Within HSE06@PBE, V_O^0 in BiLi6RbO6 (space group R-3m) (28-atom supercell) (remark: doubtful) is found to have a calculated max. energy gap near EF of 1.604 eV. Within DFT (PBE), Sb_Ge (site 2 of 2) in Ge3Si7 (space group Cm) (1/9 substitution) is found to have a calculated max. energy gap near EF of 0.532 eV and a calculated electronic gap between occupied and empty levels of 0.000 eV. Experiment gives Si0.70Ge0.30 (alloy, amorphous) an optical gap of 1.5 eV (film, hydrogenated (a-Si1-xGex:H)). Cl_S in AlCuSSe (space group Cm) (-2.25% biaxial strain in the (11-20) plane (indexed on the ordered cell), 25% Cl doping) was studied in PW91, where its calculated max. energy gap near EF equals 0.297 eV and its calculated electronic gap between occupied and empty levels equals 0.000 eV. Within DFT-LDA, SnHfSr2O6 (space group I4/m) is found to have a calculated max. energy gap near EF of 4.048 eV and a calculated electronic gap between occupied and empty levels of 4.048 eV. Within r2SCAN+rVV10, S_Br in Li5Cl3Br2 (space group R-3m) (1/8 substitution) (remark: doubtful: the moment doesn't fit the electron count, so bands are partly filled on this k-mesh) is found to have a calculated max. energy gap near EF of 5.426 eV and a calculated electronic gap between occupied and empty levels of 0.000 eV. Within HSE06 hybrid DFT, alpha-Si3N4 is found to have a calculated max. energy gap near EF of 6.106 eV and a calculated electronic gap between occupied and empty levels of 6.106 eV. Measurements on it find an optical gap of 5.6 eV (powder, diffuse reflectance edge). Within B3LYP, V_Ca^0 in CaC2 (space group I4/mmm) (48-atom supercell) is found to have a calculated max. energy gap near EF of 2.516 eV and a calculated electronic gap between occupied and empty levels of 0.642 eV. P_S in antifluorite K2S (1/8 substitution) was studied in DFT (PBEsol), where its calculated max. energy gap near EF equals 1.457 eV and its calculated electronic gap between occupied and empty levels equals 0.000 eV. HfTiO4 (space group P2/c) was studied in PBE0, where its calculated max. energy gap near EF equals 5.274 eV and its calculated electronic gap between occupied and empty levels equals 5.274 eV. Measurements on HfTiO4 (orthorhombic, Pbcn) find an optical gap of 3.42 eV (film, annealed, indirect allowed transition, XPS Hf:Ti 0.38:0.62, optical absorption). Br_S in MoSSe (space group R3m) (-3% biaxial strain in the (0001) plane (indexed on the ordered cell), 1 in 12) was studied in r2SCAN+D3(BJ)-ATM, where its calculated max. energy gap near EF equals 1.144 eV and its calculated electronic gap between occupied and empty levels equals 0.000 eV. As measured, MoSSe (P3m1) has a band gap of 1.96 eV (film, 1 layer, 13 K, scanning tunnelling spectroscopy). Within PBE+D3(BJ), V_As^0 in wurtzite AlAs (48-atom supercell) is found to have a calculated max. energy gap near EF of 0.939 eV and a calculated electronic gap between occupied and empty levels of 0.089 eV. In the lab, undoped AlAs (F-43m) shows a band gap of 2.16 eV. SiGe (space group R3m) (biaxial ε∥ = +0.5% in (0001) ∥ {111}_cubic) was studied in revPBE, where its calculated max. energy gap near EF equals 0.548 eV and its calculated electronic gap between occupied and empty levels equals 0.548 eV. Experimentally, Si0.5Ge0.5 (alloy, amorphous) has an optical gap of 1.43 eV (film, hydrogenated a-Si,Ge:H, about 50 at.% Ge, magnetron sputtered, Tauc plot).